Simulation summary

## ludlockite Fe4PbAs10O22, -0.5% biaxial strain in the (001) plane
r2SCAN meta-GGA results
remark: not the ground state
magnetic moment: 0.5 μ_B/atom

## 2H-cuprous chromite, +1.5% biaxial strain in the (0001) plane
DFT (PBEsol) results
volume: 11 Å^3/atom
expt.: unstrained CuCrO2 (P63/mmc): volume = 10.92 Å³/atom (diffraction)

## C4H12Br4FeAs in F-43m
rVV10 results
frequency of the lowest Γ-point optical mode (negative values denote imaginary frequencies): 15.03 1/cm

## YGdSb2 in R-3m
PET-OMat-S (machine-learned potential) results
remark: without LO-TO splitting
highest optical phonon frequency at Γ: 160 1/cm

## titanium monoselenide (TiSe) in P-6m2
PET-OMat-S (machine-learned potential) results
enthalpy of formation: -1.1 eV/atom
expt.: TiSe (phase not stated): formation enthalpy = -222 kJ/mol (298.15 K, provisional value, uncertainty 42 kJ/mol, phase homogeneity range uncertain, calorimetry)

## C8H4N2 in P2_1/c, at 3 GPa
r²SCAN+D3(BJ) results
orientationally averaged effective hole mass (harmonic average): 1.207 m0

## CuUP2 in I4/mmm, +3% biaxial strain in the (001) plane
DFT (PBEsol) results
magnetic moment: 0.4 μ_B/atom
expt.: unstrained CuUP2 (I4/mmm): saturation moment per atom = 0.245 μB (single crystal, magnetisation)

## CsFeI2Br in C2/m, spins up-up-down
PBEsol+U results
magnetic moment: 0.3 μ_B/atom